1. tetragonal HfPd9Sn2 intermetallic (P4/mmm, tetragonal): r2SCAN meta-GGA a-axis lattice constant 3.995 Å, lattice constant c 11.99 Å, density 11.92 g/cm^3, nearest-neighbor distance averaged over all atoms 2.811 Å
2. SrHfSb (I4/mmm): r2SCAN meta-GGA heat of formation -0.69 eV/atom
3. orthorhombic bismuth tantalum selenide (BiTaSe4) (Pnna, orthorhombic): DFT-LDA (remark: doubtful: it includes the strain energy of another functional's geometry) heat of formation -0.38 eV/atom
4. tetragonal Ti2FePdBi2 intermetallic (I-42d, tetragonal), P = 2.5 GPa: r2SCAN meta-GGA calculated minimum direct energy gap 0.902 eV
5. cubic scandium titanium oxide (Sc2Ti2O7) (Fd-3m, cubic), P = 16 GPa: HSE06 hybrid DFT calculated E_gap 3.99 eV
6. monoclinic barium strontium cadmium telluride (BaSr2CdTe4) (P2/m, monoclinic): MS-PBEl heat of formation -1.37 eV/atom
7. tetragonal CO2 (P42/mnm, tetragonal), P = 1 GPa: r2SCAN+D3(BJ) average volume per atom 12.9 Å³/atom [lab value: CO2 (Pa-3) at ambient pressure: volume 14.82 Å³/atom (150 K, diffraction)]
8. orthorhombic C5Si3W2 (Imm2, orthorhombic), +1.5% [010] uniaxial strain: r2SCAN meta-GGA largest C–ligand distance in the first coordination shell 2.196 Å, ⟨ε⊥⟩ -0.445 %